* cobalt(II) pyrophosphate (Co₂P₂O₇) in C2/m: r²SCAN cell parameter a 6.522 Å, b lattice parameter 8.347 Å, lattice constant c 4.473 Å, ρ_calc 4.085 g/cc, mean nearest-neighbour (NN) spacing 1.625 Å, interaxial angle β in the conventional cell 103.1 °
* Na2NiO2 in P-3m1: GGA-PBEsol cell parameter a 3.067 Å, lattice constant c 8.343 Å, ρ_calc 3.340 g/cc, mean nearest-neighbour (NN) spacing 2.115 Å
* In₄As₂NP in Cm: r²SCAN cell parameter a 15.07 Å, b lattice parameter 4.090 Å, lattice constant c 7.066 Å, ρ_calc 5.628 g/cc, mean nearest-neighbour (NN) spacing 2.392 Å, interaxial angle β in the conventional cell 117.6 °
* SC16 gallium(III) arsenide, +0.75% biaxial strain in the (111) plane: r²SCAN cell parameter a 6.987 Å, ρ_calc 5.633 g/cc, mean nearest-neighbour (NN) spacing 2.417 Å, shortest Ga nearest-neighbour distance 2.414 Å, maximum first-shell bond length around gallium 2.527 Å, relative change in the (111) interplanar spacing -0.397 %; vs observed: unstrained GaAs (zincblende, F-43m): density 5.32 g/cm³ (300 K)
* PdRuHf₂ in Fm3̄m: r²SCAN cell parameter a 6.541 Å, ρ_calc 13.39 g/cc, mean nearest-neighbour (NN) spacing 2.832 Å
* Cu₅Ag in P4/mmm: r²SCAN cell parameter a 2.669 Å, lattice constant c 10.48 Å, ρ_calc 9.460 g/cc, mean nearest-neighbour (NN) spacing 2.524 Å, shortest Cu nearest-neighbour distance 2.493 Å, maximum first-shell bond length around copper 2.735 Å
* CuTiB in Cmcm: r²SCAN cell parameter a 3.252 Å, b lattice parameter 13.24 Å, lattice constant c 3.007 Å, ρ_calc 6.270 g/cc, mean nearest-neighbour (NN) spacing 2.116 Å, shortest B nearest-neighbour distance 1.752 Å
* Al₂GaPAs₂ in P3m1, at 1 GPa: r²SCAN cell parameter a 3.947 Å, lattice constant c 9.662 Å, ρ_calc 3.878 g/cc, mean nearest-neighbour (NN) spacing 2.402 Å, shortest Ga nearest-neighbour distance 2.429 Å, maximum first-shell bond length around gallium 2.440 Å
* STO (SrTiO₃) in R3c: GGA-PBEsol cell parameter a 5.507 Å, lattice constant c 13.46 Å, ρ_calc 5.169 g/cc, mean nearest-neighbour (NN) spacing 2.045 Å; vs observed: SrTiO3 (cubic perovskite, Pm-3m): density 5.18 g/cm³ (298 K)
* CdInLa₂ in P4/mmm: r²SCAN cell parameter a 3.912 Å, lattice constant c 8.053 Å, ρ_calc 6.805 g/cc, mean nearest-neighbour (NN) spacing 3.421 Å
* alpha-germanium monoselenide in Pnma, +0.5% uniaxial strain along [010]: r²SCAN+rVV10 cell parameter a 11.01 Å, b lattice parameter 3.822 Å, lattice constant c 4.515 Å, ρ_calc 5.299 g/cc, mean nearest-neighbour (NN) spacing 2.553 Å, shortest Se nearest-neighbour distance 2.553 Å; vs observed: GeSe (Pnma): a = 10.82, b = 3.85, c = 4.4 Å (diffraction, on the paper's own axes); unstrained GeSe (orthorhombic, Pnma): density 5.529 g/cm³
* hafnium titanate (HfTiO₄) in I4₁md, +1.2% uniaxial strain along [001]: HSE06 cell parameter a 6.641 Å, lattice constant c 6.246 Å, ρ_calc 7.001 g/cc, mean nearest-neighbour (NN) spacing 1.968 Å, shortest O nearest-neighbour distance 1.930 Å, maximum first-shell bond length around oxygen 2.091 Å; vs observed: unstrained HfTiO4 (Pbcn): density 7.21 g/cm³
* PtSnS₄ in P3̄m1, +3% uniaxial strain along [1-100]: r²SCAN+D3(BJ) cell parameter a 3.673 Å, lattice constant c 10.97 Å, ρ_calc 5.832 g/cc, mean nearest-neighbour (NN) spacing 2.476 Å, shortest Pt nearest-neighbour distance 2.401 Å, maximum first-shell bond length around platinum 2.425 Å
* cesium hydrogen sulfide (CsHS) in P2₁/m, -0.5% biaxial strain in the (010) plane: r²SCAN cell parameter a 4.855 Å, b lattice parameter 5.416 Å, lattice constant c 7.229 Å, ρ_calc 2.967 g/cc, mean nearest-neighbour (NN) spacing 1.972 Å, shortest S nearest-neighbour distance 1.344 Å
* CsNa2P in R3m: r²SCAN cell parameter a 4.979 Å, lattice constant c 19.52 Å, ρ_calc 2.494 g/cc, mean nearest-neighbour (NN) spacing 3.038 Å
* osmium(VIII) oxide (OsO₄) in I4̄2m, at 8 GPa: HSE06+D3 cell parameter a 4.068 Å, lattice constant c 7.658 Å, ρ_calc 6.662 g/cc, volumetric strain -28.51 %; vs observed: OsO4 (monoclinic, C2/c) at ambient pressure: density 5.1 g/cm³ (298 K)